Calculated properties

formula & symmetry & case & theory & remark & result & expt. \\
\hline
GdF3 & P63/m & - & r2SCAN & - & calculated energy band gap 6.36 eV & GdF3 (Pnma): band gap 11.0 eV (film) \\
La2O2S & Amm2 & - & r²SCAN with independent particles and G0W0's gap, where absorption reaches 1 per μm & by direct transitions alone, 0.58 eV above the indirect gap & photon energy at which the absorption coefficient reaches 1 μm⁻¹ 4.95 eV & - \\
rock-salt RhH & - & - & r2SCAN & - & maximum local moment m$_{max}$ 0.63 μB; volume magnetization μ$_{0M}$ 0.52 T; abs(P(E$_{F}$)) 43 %; lowest energy among non-FM spin configurations, referenced to FM 35 meV per magnetic atom & - \\
YCl$_{3}$ & P6$_{3}$/m & - & r²SCAN+rVV10 & - & volume per atom 23.5 Å³/atom & YCl3 (C2/m): volume 31.05 Å³/atom (diffraction) \\
KTlCl4 & I41/a & - & r²SCAN+rVV10 & - & volume per atom 29.4 Å³/atom & volume 30.33 Å³/atom (diffraction) \\
TiTaTe$_{4}$ & P2/m & - & r²SCAN+rVV10 & - & magnetic moment 0.00 μ_B/atom & - \\
UTeO6 & R-3 & - & r2SCAN & - & magnetic moment 0.00 μ_B/atom & - \\
Hg3Ta2O2F8 & P21/c & - & r²SCAN+rVV10 & - & magnetic moment 0.00 μ_B/atom & - \\
CaHgB$_{4}$O$_{8}$ & P$\bar{1}$ & - & HSE06, of the electrons alone, at long wavelengths & - & refractive index anisotropy (Δn) 0.229; n 1.651 & - \\
Pd5InSb & P4/mmm & - & phonons alone in PBEsol, at 300 K & - & electron mean free path at 300 K 27.1 nm & - \\
Lu6PtCl10 & P-1 & - & an independent-particle absorption spectrum (r²SCAN+rVV10, shifted to HSE06's gap) & - & birefringence at a wavelength of 589 nm 0.637; RI at 589 nm 2.88; calculated absorption onset offset E$_{onset}$ − E$_{g}$ 0.20 eV & - \\
SrHgBiSb & I4/mmm & - & r²SCAN+rVV10 & - & magnetic moment 0.00 μ_B/atom & - \\
Th3Pt4 & R-3 & - & r2SCAN & - & electron group velocity at the Fermi surface 3.34 10⁵ m/s & - \\
Tl4V2O7 & P-3m1 & - & evGW0 & - & calculated energy band gap 4.27 eV & - \\
SnIBr & Pnma & - & HSE06 & - & calculated direct band gap 3.07 eV & - \\
TlF & I4$_{1}$/amd & - & the Bethe-Salpeter equation (on r²SCAN's bands) & - & Bethe-Salpeter binding energy E$_{b}$ of the first singlet exciton 0.491 eV & - \\
HgCl & R3m & - & HSE06+D3 & - & calculated direct band gap 2.51 eV; volumetric mass density 7.26 g cm⁻³; energy above the lowest-energy combination of other phases 108 meV atom⁻¹ & HgCl (tetragonal, I4/mmm): density 7.15 g/cm³ (293 K) \\
NaLiZnTe$_{2}$ & I$\bar{4}$m2 & - & r²SCAN+rVV10 & - & calculated energy band gap 1.73 eV & - \\
CsCl-type CaPd & - & pH: 7 & a Pourbaix diagram (r²SCAN, with tabulated energies of ions and oxides) & - & energy above the Pourbaix hull at pH = 7 and E = 1.23 V 3.66 eV per atom; fraction of non-O, non-H atoms dissolved or released as gas at pH 7 and 1.23 V 50 %; volume of oxygen-bearing solid decomposition products relative to the original volume at 1.23 V and pH 7 0.6 & - \\
KTaWN$_{4}$ & I$\bar{4}$ & temperature: 300, bands: hse06, carriers: holes, doping: 19 & strained cells' levels (r²SCAN, without spin-orbit coupling) & - & deformation potential E$_{def}$ of the valence band 2.6 eV & - \\
Th$_{5}$Ge$_{3}$ & P6$_{3}$/mcm & - & r2SCAN & - & root-mean-square band velocity at E$_{F}$ 3.93 10⁵ m/s & - \\
HoAgPF & P4/nmm & temperature: 300, doping: 20 & r²SCAN's bands with HSE06's correction to the gap (with spin-orbit coupling) & 4f levels left out & calculated E$_{g}$ with SOC (negative values indicate band overlap) 0.69 eV & - \\
rhombohedral LuScH₂Cl₂ & R3m, no. 160 & - & r²SCAN+rVV10 & - & negative of the ratio of the real to the imaginary part of the permittivity at 633 nm 0.00; optical reflectivity at a wavelength of 633 nm 31 %; visible light transmission (VLT) at 10 nm film thickness 48 %; variation of reflectance R with polarisation at 633 nm 10 points & - \\
KTbTl4Pb2 & I4/mmm & - & a learned potential, Reuss's bound at 300 K, on a structure that the potential relaxed and DFT didn't & - & Reuss-averaged bulk modulus B$_{R}$ at 300 K (ML potential) 37.8 GPa & - \\